Simulation summary

2H-WSe2, +1.5% equibiaxial strain in (0001) | r2SCAN+rVV10 | lowest optical phonon at the zone centre (negative if imaginary) 21.51 cm⁻¹ | mean lattice thermal conductivity at 300 K 36.37 W/(m K) | lattice thermal conductivity across the c axis at 300 K 53.29 W/(m K) | lattice thermal conductivity along the c axis at 300 K 2.530 W/(m K) | mean lattice thermal conductivity at 300 K with a single isotope of each element 38.89 W/(m K) [observed: unstrained WSe2 (P63/mmc): thermal conductivity 2.2 W/(m K) (along c, 295 K, time-domain thermoreflectance), thermal conductivity 40 W/(m K) (in the basal plane, 295 K, time-domain thermoreflectance), thermal conductivity 2 W/(m K) (along c, bulk)]